DFT results

CaCdI4 (P2/m) / PET-MAD-S 1.6+D3(BJ) (machine-learned potential) / formation energy: -1.54 eV per atom
Sb2S3 (C2/m) / PET-OMat-S+D3(BJ) (machine-learned potential) / atomic volume: 23.9 Å³/atom [experiment: Sb2S3 (Pnma): volume = 24.30 Å³/atom (diffraction)]
InGaScAlO6 (Cm) / SCAN (remark: doubtful: it includes the strain energy of another functional's geometry) / formation energy: -2.68 eV per atom
InAuNiSn (No. 156), (11-20) slab, 4.1 Å slab / PBE (remark: doubtful: the k-mesh, or the interpolation on it, may be too coarse) / average DOS within approximately ±0.2 eV of the Fermi level: 0.536 states/eV per atom